Computed values

Task: estimate the PBEsol result for an isolated sheet of vanadium(IV) sulfide (remark: without LO-TO splitting).
Answer: highest optical phonon frequency at Γ 427 cm⁻¹

Q: What does PBE+D3(BJ) give for BiTeF (space group P63mc)?
A: The formation enthalpy is -1.12 eV atom⁻¹.

Q: What does PBEsol give for WMoO6 (space group Amm2, no. 38)?
A: The volume per atom is 14.0 Å3/atom.

Task: estimate the LDA result for thortveitite-type YPS (+3% (001) biaxial strain).
Answer: electron effective mass m* 0.55 m_0

Task: estimate the PBEsol result for Ni4Mg3Si3 (space group Pm, no. 6).
Answer: electronic density of states near the Fermi level (within about 0.2 eV) 0.269 states/eV per atom

Q: What does HSE06@PBE give for HfZr3O8 (space group Amm2)?
A: The computed direct band gap is 6.228 eV.

Q: What does PET-OMat-S (machine-learned potential) give for BeZn3S4 (space group P3m1, no. 156) (-1% (11-20) biaxial strain)?
A: The volume per atom is 18.6 Å3/atom.

Task: estimate the r²SCAN+rVV10 result for LaLi (space group Pm-3m, no. 221).
Answer: volume per atom 29.8 Å3/atom

Task: estimate the HSE06@PBE result for cubic CsPbF3 (space group Pm-3m) (-1% uniaxial strain along [111]).
Answer: computed direct band gap 3.247 eV

Q: What does PET-OMat-S (machine-learned potential) give for D022 Mn3Ga (space group I4/mmm, no. 139) (uniaxial [100] strain of +3%, laterally clamped)?
A: The strain energy is 6.390 meV atom⁻¹ and the uniaxial stress (tension positive) is 6.327 GPa.

Q: What does PBEsol give for Cs2AuSbCl6 (space group P4/mmm, no. 123) (at 3 GPa)?
A: The relative volume variation is -8.680 %.

Task: estimate the PET-OMat-S (machine-learned potential) result for Mn4SiGe3 (space group R3, no. 146) (-3% (11-20) biaxial strain).
Answer: strain energy 18.66 meV atom⁻¹ and mean biaxial stress (tension positive) -8.155 GPa

Task: estimate the rev-vdW-DF2 result for FeCo3 (space group Pmm2, no. 25) (+1% (001) biaxial strain).
Answer: electronic density of states near the Fermi level (within about 0.2 eV) 1.174 states/eV per atom, Fermi velocity averaged over the Fermi surface 2.173 10⁵ m/s, electron spin polarization in an energy window around EF -55.68 %, maximum atom-resolved spin moment 2.385 μB, strain energy 2.118 meV atom⁻¹ and mean biaxial stress (tension positive) 3.018 GPa

Q: What does LDA give for Ti4Si3Ge (space group Fmmm, no. 69)?
A: The electronic density of states near the Fermi level (within about 0.2 eV) is 0.609 states/eV per atom.

Q: What does PBEsol give for GeGa2S4 (space group I-4m2, no. 119)?
A: The density ρ is 4.424 g cm⁻³, the avg. NN distance rNN is 2.402 Å, the lattice parameter along the a axis is 5.104 Å, the unit cell dimension c is 9.807 Å and the average nearest-neighbor distance at the 6-coordinate Ga site is 2.497 Å.

Task: estimate the PBE result for PtFe (space group P-6m2, no. 187).
Answer: computed bandgap energy 0.00 eV
When PtFe (P4/mmm) is measured, the band gap is 0 eV (metallic, no gap).

Task: estimate the PBEsol result for Fe3N (space group P6322) (-2% biaxial strain in the (11-20) plane).
Answer: electronic density of states near the Fermi level (within about 0.2 eV) 0.892 states/eV per atom, electron spin polarization in an energy window around EF -32.72 %, maximum atom-resolved spin moment 1.937 μB and mean biaxial stress (tension positive) -7.826 GPa
Experimentally, unstrained Fe3N (P6322) has an ordered moment of 2 μB (powder, for Fe, SQUID magnetometry).

Q: What does PBE give for Sr2NBr (space group R-3m)?
A: The volume per atom is 25.1 Å3/atom.
When it is measured, the volume is 24.37 Å³/atom (diffraction).

Task: estimate the TPSS result for FeRh2Pd (space group P4mm) (on the lattice of FeCo2Pd).
Answer: computed bandgap energy 0.00 eV

Task: estimate the WC result for rock-salt tantalum(IV) carbide (remark: without LO-TO splitting).
Answer: highest optical phonon frequency at Γ 554 cm⁻¹

Q: What does PBE+D3(BJ) give for SnSSe (space group P-3m1, no. 164) (+1.5% (0001) biaxial strain)?
A: The strain energy is 4.146 meV atom⁻¹ and the mean biaxial stress (tension positive) is 1.800 GPa.

Q: What does HSE06@PBE give for Hf3ZrO8 (space group P-4m2, no. 115) (-0.5% (100) biaxial strain)?
A: The computed direct band gap is 6.318 eV.

Q: What does PBE give for BaNiSnTe4 (space group I-4, no. 82) (+1.5% (001) biaxial strain)?
A: The lattice parameter along the a axis is 9.235 Å, the unit cell dimension c is 5.377 Å, the density ρ is 5.976 g cm⁻³, the avg. NN distance rNN is 2.764 Å, the distance from nickel to the closest atom in its first coordination shell is 2.575 Å and the maximum distance from Ni to its first-shell neighbors is 2.688 Å.

Task: estimate the r²SCAN result for Cs2ClBr (space group P4/mmm, no. 123) (-3% (001) biaxial strain).
Answer: electron effective mass m* 0.48 m_0

Task: estimate the PBE+D3(BJ) result for beta-tridymite SiO2 (space group P63/mmc).
Answer: electron effective mass m* 0.59 m_0
As measured, SiO2 (amorphous) has an electron mass of 0.5 m_e (film, tunnelling effective mass, thermally grown thin oxide, Fowler-Nordheim tunnelling).

Q: What does PBE+rVV10L give for BaSrIn2O5 (space group Cc, no. 9) (+1.5% [100] uniaxial strain)?
A: The computed direct band gap is 0.920 eV.

Task: estimate the WC result for WTi2VO8 (space group Pmmm, no. 47) (-1.5% [100] uniaxial strain).
Answer: total magnetic moment per atom 0.15 μB per atom

Q: What does GLLB-SC give for Li2TaNbO6 (space group C2)?
A: The computed bandgap energy is 6.38 eV.

Task: estimate the PBEsol result for CdZnSi2O6 (space group R3) (+3% uniaxial strain along [1-100]).
Answer: volume per atom 9.9 Å3/atom

Q: What does r²SCAN give for HgSb3 (space group Pm-3m)?
A: The electronic density of states near the Fermi level (within about 0.2 eV) is 0.642 states/eV per atom.

Task: estimate the LDA result for zinc-blende SiGe (+1.2% (110) biaxial strain).
Answer: computed direct band gap 0.793 eV

Q: What does MACE-MPA-0+D3(BJ) (machine-learned potential) give for an isolated sheet of CoNbS4 (uniaxially strained by +1% along a shortest lattice vector)?
A: The strain energy is 1.029 meV atom⁻¹ and the in-plane uniaxial stress (+ tensile, − compressive) is 1.121 N/m.